Computed values

formula & space group & system & theory & remark & result & experimental value \\
\hline
HfZrN2 & P4/mmm & - & PBE & - & formation energy -1.75 eV/atom & - \\
CaHfO$_{3}$ & No. 221 & lattice parameters set to CaTiO$_{3}$ values & PBE & - & mean electron effective mass 0.45 m_e & - \\
FeCo2Ni & P4mm & - & PET-OMat-S (machine-learned potential) & - & bulk modulus 165 GPa & - \\
ordered PbHf$_{0.5}$Ti$_{0.5}$O$_{3}$ & No. 99 & biaxial ε$_{∥}$ = -2%, (001) plane & PET-OMat-S (machine-learned potential) & - & energy relative to the unstrained cell 5.335 meV/atom; mean in-plane stress, positive in tension -2.623 GPa & - \\
GaAl$_{11}$ & No. 38 & applied [010]–[001] shear of +1.12% & PBE+D3(BJ) & - & calculated band gap 0.00 eV & - \\
WSe$_{3}$ & No. 221 & - & LDA & - & volume 28.6 Å³/atom & - \\
PbSnF$_{2}$I$_{2}$ & No. 99 & - & LDA & - & calculated band gap 1.31 eV & - \\
ordered Sr$_{0.5}$Ca$_{0.5}$HfO$_{3}$ & No. 65 & - & PBE+U & - & mean electron effective mass 0.53 m_e & - \\
AgGaSeS & No. 24 & - & r2SCAN & - & formation energy -0.59 eV/atom & - \\
ordered Sr$_{0.5}$Ba$_{0.5}$TiO$_{3}$ & No. 123 & biaxial ε$_{∥}$ = -2%, (001) plane & PBEsol & - & calculated smallest direct gap 2.034 eV & Sr0.5Ba0.5TiO3 (alloy, Pm-3m): smallest direct gap 3.96 eV (film, optical transmittance) \\
anti-CdCl2-type Cs$_{2}$O & - & biaxial ε$_{∥}$ = +2.4%, (0001) plane & LDA & without LO-TO splitting & highest zone-center phonon frequency 305 cm-1 & - \\
ordered Cs$_{0.5}$Rb$_{0.5}$Cl & No. 164 & biaxial ε$_{∥}$ = +1%, (0001) plane & LDA & - & calculated band gap 4.76 eV & - \\
PbHgSSe & Pmm2 & - & PBEsol & - & volume 25.3 Å³/atom & - \\
ordered Ga$_{1.5}$Al$_{0.5}$O$_{3}$ & No. 8 & biaxial ε$_{∥}$ = -1.5%, (001) plane & LDA & - & calculated smallest direct gap 2.779 eV & Ga1.5Al0.5O3 (alloy, monoclinic beta, C2/m): band gap 5.15 eV (film, XPS energy loss onset) \\
MoSnS$_{4}$ & No. 115 & lattice parameters set to HfSnS$_{4}$ values & PBEsol & - & mean distance to the nearest neighbour 2.570 Å; mean distance from the Mo site to its 4 nearest neighbours 2.419 Å & - \\
Mg$_{2}$SnCdO$_{4}$ & No. 107 & - & PBEsol & - & volume 12.7 Å³/atom & - \\